Simulation summary

Formula; Space group; System; Functional; Result; expt.
trigonal In2Ti4CN; #164; -; PBEsol; "lattice constant a 3.094 Å; c-axis lattice parameter 13.88 Å"; -
triclinic ordered Si2.5Ge0.5C2; #1; -; PBE; "lattice constant a 3.214 Å; b-axis lattice constant 4.672 Å; c-axis lattice parameter 8.822 Å; ρ_calc 3.454 g/cc; avg. NN distance rNN 1.858 Å; mean interatomic distance between germanium and its 3 nearest neighbouring atoms 2.014 Å"; -
orthorhombic Ta2O5 (tantala); #65; -; PBEsol; "lattice constant a 3.839 Å; b-axis lattice constant 13.01 Å; c-axis lattice parameter 3.860 Å; ρ_calc 7.613 g/cc; avg. NN distance rNN 1.933 Å; mean interatomic distance between tantalum and its 6 nearest neighbouring atoms 1.988 Å"; Ta2O5 (rhombic): density = 8.2 g/cm³
hexagonal Sn2CuAu; #187; -; PBE; "lattice constant a 4.310 Å; c-axis lattice parameter 10.70 Å"; -
trigonal WSiC2; #156; Sb_{W} (site 1 of 2), substitution level 1/8; PBEsol; "lattice constant a 3.112 Å; c-axis lattice parameter 11.11 Å; ⟨d⟩ from the doped site to its 4 NNs 2.222 Å; relative change in volume per atom 1.655 %"; -
trigonal ordered AlP0.5As0.5; #156; (0001) biaxial strain, ε∥ = +1.2%; PBE; "lattice constant a 4.011 Å; c-axis lattice parameter 6.478 Å"; -
rhombohedral Cu3Pd2; #166; -; PBE; "lattice constant a 2.699 Å; c-axis lattice parameter 31.98 Å; ρ_calc 9.961 g/cc; avg. NN distance rNN 2.580 Å; shortest interatomic distance 2.533 Å"; -
VSSe; -; sheet; PBE; "lattice constant a 3.283 Å; avg. NN distance rNN 2.405 Å; thickness between the outermost atoms 3.038 Å; mean interatomic distance between vanadium and its 6 nearest neighbouring atoms 2.431 Å"; -
wurtzite AlN; P63mc; C substituting for N, 1 in 18; PBEsol; "lattice constant a 3.135 Å; c-axis lattice parameter 4.972 Å; ⟨d⟩ from the doped site to its 4 NNs 1.956 Å; relative change in volume per atom 0.961 %"; -
rhombohedral BeGeAs2; #160; -; PBEsol; "lattice constant a 3.823 Å; c-axis lattice parameter 18.63 Å"; -
orthorhombic CdCuAg; #74; -; PBEsol; "lattice constant a 4.983 Å; b-axis lattice constant 5.497 Å; c-axis lattice parameter 7.178 Å; ρ_calc 9.591 g/cc; avg. NN distance rNN 2.665 Å; mean interatomic distance between cadmium and its 16 nearest neighbouring atoms 3.076 Å"; -
orthorhombic PtGe2 (platinum digermanide); #58; Bi_{Ge}, substitution level 1/16; PBEsol; "lattice constant a 5.739 Å; b-axis lattice constant 6.236 Å; c-axis lattice parameter 3.023 Å; ⟨d⟩ from the doped site to its 4 NNs 2.744 Å; relative change in volume per atom 3.351 %"; -
thallium(I) fluoride-II; -; -; rev-vdW-DF2; "lattice constant a 6.088 Å; b-axis lattice constant 5.394 Å; c-axis lattice parameter 5.248 Å; ρ_calc 8.609 g/cc; avg. NN distance rNN 2.475 Å; mean interlayer distance 6.088 Å"; a = 6.096, b = 5.489, c = 5.183 Å (diffraction, on the paper's own axes), density = 8.36 g/cm³ (orthorhombic)
trigonal Ta3Br8; #164; -; PBE+D3(BJ); "lattice constant a 7.035 Å; c-axis lattice parameter 12.98 Å; ρ_calc 7.056 g/cc; avg. NN distance rNN 2.625 Å; mean interlayer distance 6.491 Å"; -
cubic palladium diselenide; -; -; rev-vdW-DF2; lattice constant a 6.226 Å; -
fluorite-type Sn2Pt; -; -; PBE; "lattice constant a 6.545 Å; ρ_calc 10.25 g/cc; avg. NN distance rNN 2.834 Å; shortest interatomic distance 2.834 Å"; a = 6.425 Å (fluorite type)